First-principles data

We ran PBEsol on AlMgB<sub>4</sub> [Immm] and found that its atomic volume is 9 Å³/atom.
When ZnN6 [P21/c] is calculated with r²SCAN+D3(BJ), the atomic volume is 13 Å³/atom.
When CdCa<sub>4</sub>As [P4/mmm] is calculated with PET-OMat-S (machine-learned potential), the atomic volume is 33 Å³/atom.
We ran HSE06 on TiRuAs [P-62m] and found that its atomic volume is 15 Å³/atom.
We ran SevenNet-0 (machine-learned potential) on cubic double perovskite TaBiBa<sub>2</sub>O<sub>6</sub> and found that its atomic volume is 16 Å³/atom.
We ran HSE06 on Al<sub>2</sub>B<sub>2</sub>P<sub>3</sub>As [P3m1] and found that its atomic volume is 16 Å³/atom.
When Nb<sub>2</sub>Cu<sub>4</sub>TlKS<sub>8</sub> [Pm] is calculated with PBE0, the atomic volume is 25 Å³/atom.
When Sc3CuGa2AlGe2 [Amm2] is calculated with r²SCAN+SOC, the atomic volume is 17 Å³/atom.
When CuMgP [P6<sub>3</sub>mc] is calculated with r2SCAN, the atomic volume is 15 Å³/atom.
When TlScLi<sub>2</sub>S<sub>2</sub>Se<sub>2</sub> [P1] is calculated with r2SCAN, the atomic volume is 25 Å³/atom.
We ran PET-OMat-S (machine-learned potential) on Ni<sub>2</sub>ZnCa<sub>2</sub> [Immm] and found that its atomic volume is 19 Å³/atom.
When SrNiF6 [R-3m] (at 12 GPa) is calculated with PBEsol, the atomic volume is 11 Å³/atom. Experiment gives SrNiF6 (R-3m) at ambient pressure a volume of 12.02 Å³/atom (diffraction).
We ran r2SCAN on PtCaGeSi<sub>2</sub> [I4mm] and found that its atomic volume is 18 Å³/atom.
We ran r2SCAN on rutile RuO<sub>2</sub> (+1.5% biaxial strain parallel to (110)) and found that its atomic volume is 11 Å³/atom. Experiment gives unstrained RuO2 (P42/mnm) a volume of 10.46 Å³/atom (diffraction).
We ran SCAN+rVV10 on AlGaTeSSe [P1] and found that its atomic volume is 26 Å³/atom.
When BaSi<sub>2</sub> [P6/mmm] (-3% biaxial strain parallel to (11-20)) is calculated with LDA, the atomic volume is 23 Å³/atom. As measured, unstrained BaSi2 (P6/mmm) has a volume of 26.87 Å³/atom (diffraction).
We ran HSE06 on Pb3Zr2HfO9 [P3m1] and found that its atomic volume is 15 Å³/atom.
When β-Sn ([110] axis strained uniaxially by -1.5%) is calculated with PBEsol, the atomic volume is 27 Å³/atom. As measured, unstrained Sn (I41/amd) has a volume of 27.05 Å³/atom (diffraction).
When AlPt<sub>4</sub> [I4/m] is calculated with PBEsol, the atomic volume is 15 Å³/atom.
When SnInRhRu [F-43m] is calculated with r2SCAN, the atomic volume is 16 Å³/atom.
When Ge2Si [I-4m2] is calculated with HSE12s, the atomic volume is 22 Å³/atom.
When Al<sub>4</sub>NPAs<sub>2</sub> [P-42m] (+1% biaxial strain parallel to (001)) is calculated with PBEsol, the atomic volume is 19 Å³/atom.
We ran PET-OMat-S (machine-learned potential) on Rh<sub>3</sub>Cr [Pm-3m] and found that its atomic volume is 14 Å³/atom.
We ran PBEsol on Sn<sub>2</sub>Be<sub>2</sub>PAs<sub>3</sub> [C2] and found that its atomic volume is 21 Å³/atom.
When Ca<sub>3</sub>BaP<sub>4</sub>As<sub>4</sub> [Cm] is calculated with BEEF-vdW, the atomic volume is 24 Å³/atom.
We ran r2SCAN on Ga<sub>3</sub>Al<sub>3</sub>Ni<sub>2</sub>Ru<sub>4</sub> [I4/mmm] and found that its atomic volume is 13 Å³/atom.
We ran rVV10 on PtSn<sub>2</sub>S<sub>3</sub>Se<sub>3</sub> [Cm] (under an applied pressure of 2 GPa) and found that its atomic volume is 22 Å³/atom.
We ran PBEsol on Ge<sub>3</sub>Si [R3m] and found that its atomic volume is 22 Å³/atom.
We ran HSE06 on In2BNSb2 [Cm] and found that its atomic volume is 22 Å³/atom.
We ran r²SCAN+SOC on SnIn<sub>7</sub>Au<sub>4</sub> [P-43m] and found that its atomic volume is 24 Å³/atom.
We ran PET-OMat-S (machine-learned potential) on YTaC2 [R-3m] and found that its atomic volume is 13 Å³/atom.
We ran HSE06 on Zn<sub>3</sub>Hg<sub>3</sub>Mg<sub>2</sub>S<sub>8</sub> [P3m1] and found that its atomic volume is 23 Å³/atom.